Simulation summary

Formula, Space group, System, Theory, E_form [eV/atom], observed
BCa2N5, P4/mmm, -, r²SCAN, -0.75, -
BaReIr5P2, I4/mmm, no spin, r²SCAN, -0.61, -
tin telluride, Cmc2_1, -, r2SCAN+rVV10, -0.27, "SnTe (Fm-3m): formation enthalpy -60.6 kJ/mol (give or take 0.043, at 298 K, by mass spectrometry of the vapour)"
Mn2N2Ni, I4/mmm, -, r²SCAN, -0.47, -
Hg2Ho, P6/mmm, -, PBE, -0.40, -
Cl4Cs2Mg, Pnma, -, r2SCAN+rVV10, -2.32, -
RbBiZrS4, Pmc21, -, r2SCAN+rVV10, -1.33, -
Bi6Cd3Cl8Te2, C2/m, spin-paired calculation, r2SCAN+rVV10, -0.86, -